We ran HSE on Fe2P-type Pd2Si and found that its bulk modulus B is 197 GPa. We ran HSE on a (101) film of Ca3La4 (roughly 11 Å in thickness, a {771} face of the cubic parent, outermost calcium substituted with barium) and found that its E_vac − E_F is 2.61 eV. We ran r2SCAN+SOC on a neutral Sb-on-As antisite in Ga4P2AsSb (Pm) (32-atom cell, from the pure elements) and found that its energy of formation is 0.70 eV. When MnFe6Pt3Ni4 (P4mm) is calculated with OFR2, the enthalpy of formation is -0.10 eV atom⁻¹. When nitrogen at the oxygen position in Li8PtO6 (R-3) (x_N = 16.7%) is calculated with rMS-RPBEl, the cell spin magnetic moment is 1 μ_B and the highest spin magnetic moment among all atomic sites is 0.478 μ_B. When silicon at the tungsten position in SrWO4 (C2/c) (1 out of 4) is calculated with GGA-PBEsol (remark: doubtful: it relaxed to a cell whose proportions differ from the given one's by over 8%), the cell spin magnetic moment is 2 μ_B and the highest spin magnetic moment among all atomic sites is 0.401 μ_B. We ran GGA-PBEsol on neutral oxygen in an interstitial position in Pt2AgSn4 (R-3m) (28-atom simulation cell) and found that its largest host-atom relaxation distance is 0.257 Å. When Ti6Fe2CoIr3 (I4mm) is calculated with PET-OMat-S (machine-learned potential), the cell volume per atom is 14.2 Å³/atom. When W substituting for Cr in La2CrAl3 (P63/mmc) (1 in 6) is calculated with r²SCAN, the cell parameter a is 5.816 Å, the lattice parameter c is 9.193 Å, the mean distance between the dopant and its 6 nearest neighbours is 2.792 Å and the relative variation of the volume per atom is -0.398 %. We ran r²SCAN on tin at the gallium position in Ba2Mg6Ga3 (P31m) (1 out of 9) and found that its DOS within ~0.4 eV of E_F is 0.596 states/eV per atom. When AuAgS4 (P2/c) is calculated with GGA-PBEsol (remark: doubtful: it relaxed to a cell whose proportions differ from the given one's by over 8%), the strong-absorption edge at α = 10 × 10⁴ cm⁻¹ is 0.894 eV, the reflectance (589 nm) is 34.03 %, the n at 589 nm is 2.627, the Im(ñ) at 589 nm is 1.665, the n at 193 nm is 1.817 and the Im(ñ) at 193 nm is 1.686. We ran rev-vdW-DF2 on the (11-20) surface plane of La2RhAs2 (P6_3/mmc) (thickness t = 8.5 Å) and found that its E_vac − E_F is 3.70 eV. When the (11-20) surface of TiPtGa (P63/mmc) (6.5 Å film) is calculated with PBEsol+DMFT, the largest long-lived d-shell local moment in the paramagnetic state is 0.323 μ_B, the maximum instantaneous local moment of a d shell is 1.655 μ_B and the mass enhancement m*/m is 1.214. We ran HSE12 on K2TlVSe4 (I-42m) and found that its calculated lowest direct band-gap energy E_dir is 2.568 eV. We ran r²SCAN on the (101) surface plane of Zr2Ir (I4/mcm) (thickness t = 6.4 Å) and found that its mean NN distance is 2.665 Å, its z_max − z_min of the slab's atomic positions is 4.787 Å and its smallest interatomic separation is 2.625 Å. We ran DD-RSH-CAM on Ga3P2As (R3) and found that its calculated max. energy gap near E_F is 1.961 eV and its calculated energy gap between occupied and unoccupied states is 1.961 eV. When Hf3CSb (Cmcm) is calculated with MACE-MPA-0 (machine-learned potential) (remark: without LO-TO splitting), the top zone-centre optical mode is 465 1/cm. When the (11-20) surface of InSbO3 (R3m) (8.9 Å film) is calculated with DFT-LDA, the IP is 7.11 eV. We ran r²SCAN on a neutral gallium monovacancy (8-fold site) in MnCo4Ga3 (Pmmm) (32-atom simulation cell) and found that its mean radial displacement of the defect's first coordination shell (positive outward) is -0.112 Å and its largest host-atom relaxation distance is 0.160 Å. When the (101) surface plane of Cs2PoCl2Br4 (I4/mmm) (thickness t = 18.8 Å) is calculated with HSE, the calculated bandgap is 3.63 eV. We ran r2SCAN+SOC on the (001) surface plane of TaRh (P2/m) (thickness t = 18.1 Å) and found that its E_vac − E_F is 4.50 eV. When Rb8Pt2AsP3 (Cm) is calculated with WC (remark: doubtful: it includes the strain energy of another functional's geometry), the enthalpy of formation is -0.37 eV atom⁻¹. When Ba2La2CoTe2O12 (R-3) is calculated with r2SCAN+rVV10, the highest spin magnetic moment among all atomic sites is 2.627 μ_B. In the lab, it shows an ordered moment of 0.63 μB (for Co, 1.6 K, powder neutron diffraction). When Cu2NiGeS4 (Fmm2) is calculated with optPBE-vdW (remark: doubtful), the magnetic moment per atom is 0.08 μ_B/atom. We ran vdW-DF2 on the (010) surface plane of Hf2TiN (Immm) (thickness t = 8.1 Å) and found that its DOS within ~0.2 eV of E_F is 0.840 states/eV per atom. When the (100) surface of Cs2GeF2Cl4 (I4/mmm) (14.0 Å film) is calculated with r²SCAN, the IP is 6.99 eV. When indium at the zinc position in ZnSbI (C2/c) (1 out of 10) is calculated with r2SCAN+D3(BJ) (remark: doubtful), the substitution energy is 0.98 eV. We ran LDA+SOC on the (11-20) surface plane of SrRuNiO6 (P312) (thickness t = 5.0 Å) and found that its conduction band minimum below the vacuum level is 6.16 eV. We ran DFT-LDA on Sr2ZnO2I2 (I4/mmm) and found that its directionally averaged hole effective mass (harmonic mean) is 0.736 m₀. We ran DFT-LDA on a neutral silicon monovacancy (4-fold site) in Ba2ZnGa4Si3 (P-4m2) (30-atom supercell, elemental reference states) (remark: doubtful: it includes the strain energy of another functional's geometry) and found that its energy of formation is 0.18 eV. When fluorine at the oxygen position (4-fold site) in Ba2Sc2O5 (Cm) (1 out of 20) is calculated with HISS (remark: doubtful: the cell, or its vacuum, may be too small for this result), the calculated max. energy gap near E_F is 2.771 eV and the calculated energy gap between occupied and unoccupied states is 1.488 eV. When the (10-10) surface plane of Sc4IrCu2Zn (R-3m) (thickness t = 6.6 Å) is calculated with HSE, the E_vac − E_F is 3.43 eV.